At the HSE06 level, AgAlY [P-62m, no. 189] shows a lowest optical phonon frequency at Γ (imaginary shown as negative) of 90.79 cm^-1. According to LDA, Ca3ZnO [Pm-3m] (remark: doubtful) has a S-wave velocity of the polycrystalline material of 3.295 km s⁻¹ and a θ_D from elastic constants of 393.5 K. According to r2SCAN, Ni3Pt3Ti2 [Pmmm, no. 47] (+1% uniaxial strain along [010]) has a unit-cell parameter a of 3.703 Å, a lattice constant b of 3.834 Å, a c lattice constant of 7.540 Å, a mass density of 13.29 g/cm^3, a mean nearest-neighbor separation of 2.613 Å and a minimum first-shell distance around Pt of 2.595 Å. At the PBEsol level, Hf4MgN2Te [P-6m2] shows a DOS within ~0.2 eV of E_F of 0.469 states/eV per atom. According to PET-MAD-S 1.6 (machine-learned potential), GaN4ScY2 [I-4m2, no. 119] has an atomic volume of 12.8 Å^3/atom. In the lab, La3Te4 (I-43d) shows a bulk modulus of 50 GPa (experimental value quoted in Table 1). According to r²SCAN+rVV10, La3Te4 [R-3m, no. 166] has a B_0 of 28 GPa. According to PBEsol+SOC, MgNi2Cl6 [C2/m] has a maximum site-projected spin moment of 1.427 μB and a maximum absolute local orbital moment of 0.128 μB. At the rVV10 level, C16H12Se2 [P21, no. 4] (remark: doubtful) shows a directionally averaged hole effective mass (harmonic mean) of 3.751 m0. At the MACE-MPA-0 (machine-learned potential) level, Be4GeOs [F-43m, no. 216] shows a formation energy of -0.19 eV per atom. According to PBEsol, MgSe5Zn4 [I4/mmm, no. 139] has a DOS within ~0.2 eV of E_F of 0.259 states/eV per atom. At the r2SCAN level, C2TaTi3Tl2 [P3m1, no. 156] shows a formation energy of -0.64 eV per atom. At the HSE06 level, HgPbTe2 [C2/m, no. 12] (-2.4% biaxial strain in the (010) plane) shows a DOS within ~0.4 eV of E_F of 0.223 states/eV per atom. At the r2SCAN level, SrCaPt4Sb4 [P4mm] (+1.5% biaxial strain in the (001) plane) shows an atomic volume of 23.3 Å^3/atom. At the PBEsol+DMFT level, Mg2NiO6Pd [R3, no. 146] shows a calculated bandgap of 1.76 eV. At the PET-OMat-S (machine-learned potential) level, CCdTi2 [R-3m, no. 166] (remark: without LO-TO splitting) shows a highest phonon wavenumber at q = 0 (without LO–TO splitting) of 636 cm^-1. According to LDA, Ag2CdSnSe2Te2 [C2] has an atomic volume of 29.4 Å^3/atom. According to PBEsol, CaMn2P2 [I4/mmm, no. 139] (+0.5% biaxial strain in the (001) plane) has an out-of-plane strain ε_⊥ for the (001) orientation of -0.543 %. According to mBJ, GeMnO2 [Cmc21, no. 36] (remark: doubtful) has a conduction-band effective mass of 1.39 m0. At the PBEsol level, Ge3Pb6Sn [I-4m2, no. 119] (+3% biaxial strain in the (001) plane) shows a DOS within ~0.2 eV of E_F of 0.257 states/eV per atom, an E_strain of 7.303 meV per atom and a mean in-plane stress (negative in compression) of 1.058 GPa. At the SOGGA level, Br5FTi2 [Amm2, no. 38] (remark: doubtful: the gap is so narrow that the bands may be crossed or inverted) shows a calculated bandgap of 0.12 eV. According to SevenNet-l3i5 (machine-learned potential), Cu3FS3Te [R3m, no. 160] has a formation energy of -0.42 eV per atom. According to PBEsol, Al5Co6Ga [Cmmm, no. 65] (remark: without LO-TO splitting) has a highest phonon wavenumber at q = 0 (without LO–TO splitting) of 407 cm^-1. According to PBEsol, C3Si2 [C2/m, no. 12] (+2% uniaxial strain along [100], other dimensions held) has a directionally averaged hole effective mass (harmonic mean) of 0.424 m0, an E_strain of 5.185 meV per atom and a σ_uniaxial (tensile > 0) of 8.300 GPa. At the r2SCAN level, Co2PtPd8 [C2/m] shows an average nearest-neighbor distance at the 12-coordinate Pd site of 2.744 Å.